formula; space group; case; method; remark; theoretical band gap E_g [eV]; experiment
Al₅C₃N; P6₃/mmc, No. 194; under uniaxial strain of +2% in the [0001] direction; PBE+D3; -; 1.36; unstrained Al5C3N (alloy, P63/mmc): band gap 2.2 eV
TiZrCaSrO₆; F4̄3m, No. 216; -; PBE; -; 2.45; -
SrMgCl4; P4/mmm; -; SCAN; -; 3.76; -
Nb₃TaP₄; Cmmm, No. 65; -; PBE; -; 0.00; -
titanium digermanide (TiGe₂); Immm, No. 71; -; LDA; -; 0.00; TiGe2 (Fddd): band gap 0 eV (metallic, no gap)
beta-germanium nitride; -; -; HSE06; -; 3.64; -
Cu₃NaO₂; R3̄m, No. 166; under 2.5 GPa; vdW-DF; -; 1.24; -
Ti₂ZrHfSi₈; Cm, No. 8; -; r2SCAN; -; 0.00; -
ZnMgNBr; R3m, No. 160; under 1 GPa; HSE06@PBE; -; 2.50; -
Ge2N2O; I4/mmm; at 4.5 GPa; PBEsol; -; 0.00; -
V₄SSe₇; P3m1, No. 156; -; PBE+D3(BJ); -; 0.00; -
orthorhombic perovskite barium titanate; -; under uniaxial strain of +1% in the [010] direction; PBEsol; -; 2.16; unstrained BaTiO3 (tetragonal, P4mm): band gap 3.3 eV
CdHgSe2; P3m1; -2.4% uniaxial strain along [1-100]; HSE06; doubtful: the gap is so narrow that the bands may be crossed or inverted; 0.06; -
Al₂InP₃; P3m1, No. 156; -3.6% (0001) biaxial strain; HSE06; -; 1.49; -
10H-zinc sulfide; -; -; HSE06@PBE; -; 3.18; ZnS (sphalerite, F-43m): band gap 3.7 eV (0 K)
LiScH₂F₂; R3m, No. 160; -; PBE+D3(BJ); -; 2.95; -